Computed values

Compound & Symmetry & Functional & Result & measured \\
\hline
VNbC2 & P4/mmm & DFT (PBE) & a 3.079 Å; c-axis length 4.335 Å; ρ 6.784 g/cm³; mean nearest-neighbor separation 2.168 Å & - \\
epsilon-bismuth trioxide & - & PBE+D3 & volume 18.6 Å³ per atom & volume 17.62 Å³/atom (293 K, diffraction) \\